DFT results

## C1 Hf1 Mo1 (space group No. 157)
PET-OMat-S (machine-learned potential) results
remark: without LO-TO splitting
highest zone-center phonon frequency: 622 cm⁻¹

## NaTaN2 (space group R-3m), at 7.5 GPa
PBEsol results
remark: without LO-TO splitting
highest zone-center phonon frequency: 689 cm⁻¹

## As1 In4 P2 Sb1 (space group No. 156), at 4 GPa
vdW-DF2 results
remark: without LO-TO splitting
highest zone-center phonon frequency: 302 cm⁻¹

## Hg1 Pb2 S1 Te2 (space group No. 164)
PET-OMat-S (machine-learned potential) results
remark: without LO-TO splitting
highest zone-center phonon frequency: 163 cm⁻¹

## As4 Ga5 Sb1 (space group No. 119)
PET-MAD-S 1.6 (machine-learned potential) results
remark: without LO-TO splitting
highest zone-center phonon frequency: 273 cm⁻¹

## Cu2 Pb1 Se2 Te1 (space group No. 44)
PET-MAD-S 1.6 (machine-learned potential) results
remark: without LO-TO splitting
highest zone-center phonon frequency: 201 cm⁻¹

## Ir2In2B (space group Immm), at 4.5 GPa
HSE06 results
remark: without LO-TO splitting
highest zone-center phonon frequency: 643 cm⁻¹

## cubic LuH2
PET-OMat-S (machine-learned potential) results
remark: without LO-TO splitting
highest zone-center phonon frequency: 1185 cm⁻¹
experimental value: highest zone-centre phonon 1200 cm⁻¹ (powder, Raman spectroscopy)

## Cu2 Nb1 Ti1 (space group No. 123)
PBEsol results
remark: without LO-TO splitting
highest zone-center phonon frequency: 291 cm⁻¹

## hcp Ru, +2% uniaxial strain along [1-100]
r2SCAN results
remark: without LO-TO splitting
highest zone-center phonon frequency: 260 cm⁻¹

## Cu1 Mg1 O2 (space group No. 67), +3% uniaxial strain along [010], other dimensions held
SevenNet-0 (machine-learned potential) results
remark: without LO-TO splitting
highest zone-center phonon frequency: 467 cm⁻¹

## Mg1 S2 Te2 Zn3 (space group No. 5), +1.6% uniaxial strain along [100]
r2SCAN results
remark: without LO-TO splitting
highest zone-center phonon frequency: 348 cm⁻¹